{"formula": "CuBiSeTe", "sg": "R-3m", "xc": "PET-OMat-S+D3(BJ) (machine-learned potential)", "V/N [Å³/atom]": 26}
{"formula": "Pt2Al", "sg": "Pnma", "xc": "MEAM (force field)", "V/N [Å³/atom]": 14}
{"formula": "C14H12N2O4", "sg": "P-1", "xc": "r²SCAN+D3(BJ)", "V/N [Å³/atom]": 9, "lab value": "volume = 9.71 Å³/atom (173 K, diffraction)"}
{"formula": "TaTiW2", "sg": "Fm-3m", "xc": "PBEsol", "V/N [Å³/atom]": 16}